{"formula": "Au3CuPd", "sg": "#156", "xc": "r2SCAN", "V/N [Å^3/atom]": 18.2}
{"formula": "Sc3Ta3Cd2", "sg": "P-4m2", "xc": "PBEsol", "density of states N(E) averaged over approximately EF ± 0.2 eV [states/eV per atom]": 0.770}
{"formula": "C3Ge2Pb", "case": "2D form, biaxial strain ε∥ = +1.2%", "xc": "PBE", "density of states N(E) averaged over approximately EF ± 0.2 eV [states/eV per atom]": 0.163}
{"formula": "Al2As3Ga", "sg": "#156", "xc": "r²SCAN+D3(BJ)", "V/N [Å^3/atom]": 22.5}
{"formula": "Te2Ti", "case": "2D form, biaxial strain ε∥ = +2.4%", "xc": "PBEsol", "calculated band gap [eV]": 0.00}
{"formula": "AsSe4V", "sg": "#187", "case": "at the lattice parameters of SbVSe4", "xc": "PBE+D3(BJ)", "density of states N(E) averaged over approximately EF ± 0.2 eV [states/eV per atom]": 0.379, "spin polarization around the Fermi energy [%]": -16.00, "largest local spin magnetic moment μ_spin [μB]": 1.019}
{"formula": "ordered Ba0.5Sr0.5O", "sg": "#166", "case": "[0001], [11-20] shear strain component = +0.75%", "xc": "rigid-ion Morse (force field)", "softest optical mode frequency at q = 0 (negative if unstable) [1/cm]": 103.7}
{"formula": "PrBi2O4I", "sg": "P4/mmm", "case": "-0.5% uniaxial strain along [100]", "xc": "PBEsol", "V/N [Å^3/atom]": 18.5, "lab value": "unstrained PrBi2O4I (P4/mmm): volume 18.94 Å³/atom (diffraction)"}